First-principles data

PET-OMAD-S (machine-learned potential) gives SnGeSi6 (Pmm2, orthorhombic) (under 1 GPa pressure) (remark: without LO-TO splitting) an ω_max(Γ) of 481 cm^-1. PBEsol predicts that Ni2Al (Cmc21) (at 10 GPa) (remark: without LO-TO splitting) has an ω_max(Γ) of 405 cm^-1. As measured, CuGaO2 (rhombohedral delafossite, R-3m) at ambient pressure has a highest zone-centre phonon of 729 cm⁻¹ (Raman spectroscopy). r²SCAN+D3(BJ)-ATM predicts that delafossite CuGaO2 (R-3m) (at 10 GPa) (remark: without LO-TO splitting) has an ω_max(Γ) of 779 cm^-1. PET-OMAD-S (machine-learned potential) gives Y3CuSi2Al3 (P-62m) (remark: without LO-TO splitting) an ω_max(Γ) of 310 cm^-1. PBEsol predicts that AuVTi2 (P42/mmc, tetragonal) (remark: without LO-TO splitting) has an ω_max(Γ) of 356 cm^-1. r2SCAN gives Ga3NP2 (C222) (remark: without LO-TO splitting) an ω_max(Γ) of 522 cm^-1. SevenNet-l3i5 (machine-learned potential) predicts that MgPb2SSe2 (Imm2, orthorhombic) (remark: without LO-TO splitting) has an ω_max(Γ) of 211 cm^-1. PBEsol gives Ba2BiSbO6 (R-3) (+1% biaxial strain in the (0001) plane) (remark: without LO-TO splitting) an ω_max(Γ) of 643 cm^-1. r2SCAN gives Y4As3Sb (Cmmm, orthorhombic) (remark: without LO-TO splitting) an ω_max(Γ) of 210 cm^-1. SevenNet-0 (machine-learned potential) predicts that Ge5Si2C (P3m1, trigonal) (uniaxial [11-20] strain of -0.75%) (remark: without LO-TO splitting) has an ω_max(Γ) of 677 cm^-1. PBEsol gives In6PAs4Sb (P3m1) (remark: without LO-TO splitting) an ω_max(Γ) of 299 cm^-1. r2SCAN predicts that Cu4Ti3 (I4/mmm, tetragonal) (uniaxial [001] strain of -1%) (remark: without LO-TO splitting) has an ω_max(Γ) of 324 cm^-1. PET-MAD-S 1.6 (machine-learned potential) gives Na3IF2 (P-3m1, trigonal) (remark: without LO-TO splitting) an ω_max(Γ) of 277 cm^-1. In experiments on RbCl (Fm-3m), the highest zone-centre phonon is 118 cm⁻¹ (film, far-infrared transmission). PET-OMAD-S (machine-learned potential) predicts that rock-salt RbCl (Fm-3m) (remark: without LO-TO splitting) has an ω_max(Γ) of 111 cm^-1. Measurements on In2O3 (Ia-3) find a highest zone-centre phonon of 636 cm⁻¹ (at 10 K, by Raman spectroscopy, on a single crystal). PBEsol predicts that In2O3 (P63/mmc) (at 4 GPa) (remark: without LO-TO splitting) has an ω_max(Γ) of 621 cm^-1. vdW-DF3-opt1 predicts that As4Se3 (R-3m) (at 4.5 GPa) (remark: without LO-TO splitting) has an ω_max(Γ) of 265 cm^-1. PBEsol+D3(BJ) gives Li2RbP (R-3m, rhombohedral) (remark: without LO-TO splitting) an ω_max(Γ) of 478 cm^-1. PBEsol predicts that In2ZnZr (P4/mmm, tetragonal) (under 1.5 GPa pressure) (remark: without LO-TO splitting) has an ω_max(Γ) of 216 cm^-1. LDA gives GeBiTe2Se (C2, monoclinic) (+1% equibiaxial strain in (001)) (remark: without LO-TO splitting) an ω_max(Γ) of 294 cm^-1. PBEsol gives Cd2Hg2Zn3Te7 (R3m) (remark: without LO-TO splitting) an ω_max(Γ) of 189 cm^-1. HSE06 gives In2PSb (R3m, rhombohedral) (remark: without LO-TO splitting) an ω_max(Γ) of 318 cm^-1. PBEsol gives ScInS2 (R3m) (remark: without LO-TO splitting) an ω_max(Γ) of 315 cm^-1. Stillinger-Weber (force field) gives Hg2Cd3S3Se2 (R3m, rhombohedral) (remark: without LO-TO splitting) an ω_max(Γ) of 368 cm^-1. PBEsol gives YTi2TaO8 (I-4m2) (remark: without LO-TO splitting) an ω_max(Γ) of 889 cm^-1. Experiment gives MgSiN2 (wurtzite-derived orthorhombic, Pna21) a highest zone-centre phonon of 1026 cm⁻¹ (powder, Raman). PBEsol gives MgSiN2 (P3m1) (remark: without LO-TO splitting) an ω_max(Γ) of 1039 cm^-1. PET-MAD-S 1.6 (machine-learned potential) gives Ga3Al3As2Sb4 (P3m1) (remark: without LO-TO splitting) an ω_max(Γ) of 356 cm^-1. PET-OMAD-S (machine-learned potential) gives InHf4C2Se (P-6m2, hexagonal) (remark: without LO-TO splitting) an ω_max(Γ) of 593 cm^-1. PBEsol predicts that Cd3Mg2S5 (R-3m, rhombohedral) (under biaxial strain of +2% in the (10-10) plane, other dimensions fixed) (remark: without LO-TO splitting) has an ω_max(Γ) of 342 cm^-1. PET-MAD-S 1.6 (machine-learned potential) gives SnGe2Si2 (Imm2, orthorhombic) (remark: without LO-TO splitting) an ω_max(Γ) of 452 cm^-1. PBEsol gives Cs3FBr2 (P-3m1, trigonal) (remark: without LO-TO splitting) an ω_max(Γ) of 166 cm^-1. PET-OMat-S (machine-learned potential) gives Ga2In2N3Sb (R3m, rhombohedral) (under 16 GPa pressure) (remark: without LO-TO splitting) an ω_max(Γ) of 651 cm^-1. HSE06 gives PdSrP (I41md, tetragonal) (uniaxial strain ∥ [100]: -1.5%, transverse dimensions constant) (remark: without LO-TO splitting) an ω_max(Γ) of 307 cm^-1.